[optB88-vdW] HT-clinoenstatite MgSiO3: calculated bandgap = 4.58 eV [observed: MgSiO3 (enstatite, Pbca): band gap = 8.8 eV (300 K, normal-incidence specular reflectance)]
[PBE0+D3(BJ)] ordered In0.25Ga0.5Al0.25As (R3m, no. 160), at the lattice parameters of InGa2AlP4: calculated bandgap = 1.89 eV
[RPBE] cristobalite-type BPO4, under uniaxial strain of -0.5% in the [110] direction: calculated bandgap = 7.50 eV
[r²SCAN] In4N3Cl3 (Cm), -0.5% biaxial strain in the (001) plane: calculated bandgap = 0.37 eV
[PBE+D2] InS, 2D sheet, +1.6% in-plane uniaxial strain perpendicular to the shortest lattice vector, other dimensions fixed: calculated bandgap = 1.56 eV
[GGA-PBE] ordered Sn0.5Si0.25Ge0.25O2 (P1, no. 1): calculated bandgap = 2.61 eV
[PBE0] ordered Cd0.5Hg0.5Se (P-4m2, no. 115), -1.5% isotropic strain within the (001) plane: calculated bandgap = 0.90 eV
[GGA-PBEsol] HfSi3O8 (P2/m, no. 10), at the lattice parameters of GeSi3O8: calculated bandgap = 1.67 eV
[HSE] MgIn2Te4 (I-4, no. 82): calculated bandgap = 1.89 eV
[GGA-PBEsol] ordered Mg0.5Zn0.5O (R3m, no. 160), +1.6% isotropic strain within the (0001) plane: calculated bandgap = 1.56 eV [observed: Mg0.5Zn0.5O (alloy): band gap = 4.5 eV (film, metastable solid solution)]
[r²SCAN] ordered Ge0.5Sn0.5O2 (P-4m2, no. 115): calculated bandgap = 1.32 eV
[r²SCAN] ordered Ga0.5Al0.5N (P3m1, no. 156): calculated bandgap = 3.40 eV
[WC] CsCl-type LiPd (Pm-3m): calculated bandgap = 0.00 eV
[GGA-PBE] In2MnSnTe4 (I-42m, no. 121), -1.6% isotropic strain within the (001) plane: calculated bandgap = 0.00 eV
[SCAN] LuScTa2O8 (P2, no. 3), +1.6% isotropic strain within the (001) plane: calculated bandgap = 4.50 eV
[GGA-PBE] AuCl, sheet, -0.5% biaxial strain in its plane: calculated bandgap = 2.22 eV
[PBE+D3(BJ)] ordered Sb2P1.5As1.5Al (P3m1, no. 156), under 2 GPa: calculated bandgap = 0.00 eV
[GGA-PBE] Bi2Te3 (R-3m, no. 166), -0.8% isotropic strain within the (0001) plane: calculated bandgap = 0.30 eV [observed: unstrained Bi2Te3 (rhombohedral tetradymite, R-3m): band gap = 0.15 eV (spectroscopy)]
[WC] CaIrO3-type Ga2O3: calculated bandgap = 1.14 eV [observed: Ga2O3 (β, C2/m): band gap = 4.8 eV (298 K)]
[r2SCAN+rVV10] ZnSnO2 (P4mm), on the lattice of CdSnO2: calculated bandgap = 1.70 eV
[LDA] Mo7Ru (Im-3m, no. 229): calculated bandgap = 0.00 eV
[HSE06@PBE] ordered Cd0.5Mg0.5S0.5Te0.5 (R3m, no. 160), +2% isotropic strain within the (10-10) plane: calculated bandgap = 1.22 eV
[HSE] ordered Sn0.25Ge0.125Si0.625 (P-42m, no. 111): calculated bandgap = 0.77 eV
[HSE06@PBE] Ga5AlN6 (Cm, no. 8): calculated bandgap = 3.57 eV